Ag(S8)2(AsF6) (C2/c): theory against experiment

Volume. Calculations give 20.8 Å³/atom with r2SCAN+rVV10. Experiment gives 21.79 Å³/atom (diffraction).